Calculated properties

- Pb2HfO4 (P4_2/mbc): HSE06 hybrid DFT calculated direct band gap 3.34 eV
- monoclinic CuO (C2/c): r2SCAN+U+rVV10 calculated direct band gap 1.82 eV
- GeSiO4 (P2_1): HSE06 hybrid DFT calculated direct band gap 6.23 eV
- LiCuSiS3 (Cc): HSE06 hybrid DFT calculated direct band gap 3.10 eV
- Si9P4S12 (P-43m), spin-unpolarized: HSE06 hybrid DFT calculated direct band gap 3.96 eV, crystallographic density D_x 1.09 g/cm^3
- Al2AsP (P-4m2): HSE06 hybrid DFT calculated direct band gap 2.12 eV
- thorium nitride chloride (R-3m): r2SCAN+rVV10 calculated direct band gap 2.34 eV
- BiRhWO6 (P3): r2SCAN meta-GGA calculated direct band gap 1.65 eV
- lanthanum yttriate (R3c): HSEsol calculated direct band gap 5.98 eV, crystallographic density D_x 5.99 g/cm^3, energy above the convex hull of competing phases 34 meV per atom
- h-boron nitride: HSE06+D3 calculated direct band gap 5.01 eV, crystallographic density D_x 2.30 g/cm^3, energy above the convex hull of competing phases 32 meV per atom; vs measured: density 2.27 g/cm³ (hexagonal, theoretical density); BN (hexagonal (layered), P63/mmc): smallest direct gap 6.42 eV (film, 300 K, photocurrent excitation spectroscopy)
- CuZnSeCl (Pmmn): HSE06+D3 calculated direct band gap 1.26 eV, calculated electronic band gap E_g with SOC included 1.25 eV, crystallographic density D_x 4.99 g/cm^3, energy above the convex hull of competing phases 84 meV per atom
- PbSnP4N8 (Pc): HSE06 hybrid DFT calculated direct band gap 3.81 eV, calculated electronic band gap E_g with SOC included 3.22 eV
- NaLiBi2Se4 (R-3m): HSE06 hybrid DFT calculated direct band gap 1.67 eV
- LiMgCd3InO6 (C2/c): HSE06 hybrid DFT calculated direct band gap 2.50 eV, calculated electronic band gap E_g with SOC included 2.31 eV
- CaLaGa3OS6 (P21): HSE06 hybrid DFT calculated direct band gap 3.86 eV, calculated electronic band gap E_g with SOC included 3.82 eV, crystallographic density D_x 3.75 g/cm^3, energy above the convex hull of competing phases -7 meV per atom
- marcasite ferrous disulfide: HSE06 hybrid DFT calculated direct band gap 2.90 eV